Computed values

At the M08-SO level, C5RuSe5 [C2/c] shows a calculated lowest direct bandgap of 4.087 eV.
According to M06-SX, C8H10P2 [P21/c] has a calculated lowest direct bandgap of 4.879 eV.
According to DFT-HSE06, AlGaO3 [C2/c] ((001) plane strained biaxially by +1.6%) has a calculated lowest direct bandgap of 4.912 eV. In the lab, AlGaO3 (alloy, R-3c) shows a band gap of 6.45 eV (film, XPS energy-loss onset).
According to revM06, Y2SnTe4 [Cm] (at 1 GPa) has a calculated lowest direct bandgap of 2.476 eV.
According to evGW0@r2SCAN, AgAuCl4 [C2/m] (+4.5% uniaxial strain along [001], other dimensions held) has a calculated lowest direct bandgap of 3.685 eV.
At the DFT-r2SCAN level, Zn2SnGeAsSb3 [P1] shows a calculated lowest direct bandgap of 0.179 eV.
According to DFT-HSE06, CdSiSbAs [I212121] has a calculated lowest direct bandgap of 0.812 eV.
At the WC level, AlInPt2Ta2 [P-4m2] shows a calculated lowest direct bandgap of 0.727 eV.
At the DFT-r2SCAN level, CdHgS3Zn [P3m1] shows a calculated lowest direct bandgap of 0.953 eV.
At the evGW0@PBEsol level, xenon [P63/mmc] shows a calculated lowest direct bandgap of 9.889 eV. Experiment gives Xe (Fm-3m) a band gap of 9.28 eV (experimental value quoted from Haensel et al.).
According to DFT-HSE06, InAl3STe5 [Cm] (at 4.5 GPa) has a calculated lowest direct bandgap of 1.080 eV and a directionally averaged hole effective mass (harmonic mean) of 0.848 m_e.
According to B3PW91, IrLu3O6 [R-3] (with the lattice vectors of Sc3IrO6) has a calculated lowest direct bandgap of 4.446 eV.